Computed values

VCr7 in P4/mmm, No. 123 by PET-OMat-S (machine-learned potential) → volume 12 Å^3/atom
Zr4MoN5 in R-3m, No. 166 by r²SCAN → volume 12 Å^3/atom
MgGeO3 in R32 by HSE06 → volume 10 Å^3/atom; vs observed: MgGeO3 (C2/c): volume 10.88 Å³/atom (293 K, diffraction)
SrAuAs in P-6m2, No. 187 by r²SCAN → volume 25 Å^3/atom
C20H20F6O4PS12 in P-1, No. 2, at 6 GPa by r2SCAN+rVV10 → volume 9 Å^3/atom; vs observed: C20H20F6O4PS12 (P-1) at ambient pressure: volume 12.20 Å³/atom (293 K, diffraction)
Bi4O3Te3 in R3m, No. 160 by rev-vdW-DF2 → volume 24 Å^3/atom
In2Cu2BiSb in P-4m2, No. 115, at 1 GPa by LDA → volume 22 Å^3/atom
In5N3As2 in I4/mmm, No. 139, at 6 GPa by PET-OMAD-S (machine-learned potential) → volume 16 Å^3/atom
Ni3Fe in P63/mmc by EAM (force field) → volume 11 Å^3/atom; vs observed: Ni3Fe (Pm-3m): volume 11.14 Å³/atom (diffraction)
γ-CsPbI3 in Pnma, No. 62 by GGA-PBEsol → volume 43 Å^3/atom; vs observed: volume 47.46 Å³/atom (295 K, diffraction)
PdCo3GeSi3 in R3, No. 146, at 10 GPa by r²SCAN → volume 11 Å^3/atom
HfTa3Si2Ge2 in Pm, No. 6 by r²SCAN → volume 16 Å^3/atom
La3CuPbS7 in P6_3, No. 173 by SevenNet-0 (machine-learned potential) → volume 24 Å^3/atom
Pt5Al6 in Immm, No. 71 by r²SCAN → volume 15 Å^3/atom
Ti6In2N in P-3m1, No. 164 by HSE03 → volume 16 Å^3/atom
CaZrO3 in Amm2, No. 38 by AM05 → volume 14 Å^3/atom; vs observed: CaZrO3 (Pm-3m): volume 12.99 Å³/atom (diffraction)
IrSnSe4 in P2/m by BEEF-vdW → volume 24 Å^3/atom
Ba2In5Al3 in P-4m2, No. 115, +1.5% biaxial strain in the (001) plane by MACE-MPA-0 (machine-learned potential) → volume 29 Å^3/atom
CsCl-type PbS, at 6 GPa by r2SCAN+D3(BJ) → volume 22 Å^3/atom; vs observed: PbS (Fm-3m) at ambient pressure: volume 26.15 Å³/atom (diffraction)
Cd3Zn2STe4 in Cm, No. 8, at 2 GPa by GGA-PBEsol → volume 28 Å^3/atom
TiAlMo5 in Fmm2, at 3 GPa by PET-OMAD-S (machine-learned potential) → volume 15 Å^3/atom
Sc4RuCo in P4/mmm, No. 123, +1.5% biaxial strain in the (001) plane by SevenNet-0 (machine-learned potential) → volume 20 Å^3/atom
Ga in R-3m, No. 166 by PET-MAD-S 1.6 (machine-learned potential) → volume 21 Å^3/atom; vs observed: Ga (Cmcm): volume 18.63 Å³/atom (220 K, diffraction)
CrS in P6_3/mmc, No. 194 by r2SCAN+rVV10 (remark: not the ground state) → volume 16 Å^3/atom; vs observed: volume 14.81 Å³/atom (diffraction)
CuZrF6 in P-3 by r2SCAN+D3(BJ) → volume 14 Å^3/atom
Zn2PtO4 in Imma, No. 74, Imma order with 46% unlike pairs by r²SCAN → volume 11 Å^3/atom
Ge4SSe2Te in I-42m, No. 121 by GGA-PBEsol → volume 26 Å^3/atom
Ba4Ni in Fdd2 by r²SCAN → volume 52 Å^3/atom
C24H16F4I2N2 in P-1, No. 2, +2.4% uniaxial strain along [010] by rVV10 → volume 11 Å^3/atom; vs observed: unstrained C24H16F4I2N2 (P-1): volume 11.66 Å³/atom (173 K, diffraction)
In3As2Sb in P-3m1, No. 164 by GGA-PBEsol → volume 24 Å^3/atom
SrGeS3 in Pm-3m, No. 221 by HSE06 → volume 22 Å^3/atom
Al2Ga3As5 in Imm2, No. 44 by GGA-PBEsol → volume 23 Å^3/atom